DFT results

According to r2SCAN+rVV10, orthorhombic NaCaSbTe₃ (No. 44) has a volume per atom of 31.2 Å^3/atom.
At the r2SCAN+rVV10 level, monoclinic In₂Te₂Se (No. 9) shows a volume per atom of 33.9 Å^3/atom.
According to r2SCAN+rVV10, Zn5S3F4 (C2221) has a volume per atom of 15.1 Å^3/atom.
Measurements on PbMn3(PO4)3 (Imma) find a volume of 12.49 Å³/atom (296 K, diffraction). According to r2SCAN+U, orthorhombic PbMn₃(PO₄)₃ (No. 74) has a volume per atom of 12.6 Å^3/atom.
At the r2SCAN+rVV10 level, rhombohedral AgCuReCl₆ (No. 146) shows a volume per atom of 21.9 Å^3/atom.
According to DFT (r2SCAN), tetragonal ZrNbSi (No. 129) has a volume per atom of 18.2 Å^3/atom.
According to DFT (r2SCAN), cubic Mn₂CrAl (No. 225) has a volume per atom of 14.5 Å^3/atom.
According to DFT (r2SCAN), cubic Ni₂GaAl (No. 225) has a volume per atom of 11.8 Å^3/atom.
At the DFT (r2SCAN) level, tetragonal GaZrCl (No. 129) shows a volume per atom of 20.0 Å^3/atom.
At the HSEsol level, monoclinic Cu₁₂Cd₆Ge₅PoTe₂₄ (No. 5) shows a volume per atom of 28.4 Å^3/atom.
At the DFT (r2SCAN) level, Ni2CuB2 (P-3m1) shows a volume per atom of 9.4 Å^3/atom.
According to DFT (r2SCAN), orthorhombic Ho₂ZrOs₂Si₃ (No. 63) has a volume per atom of 18.2 Å^3/atom.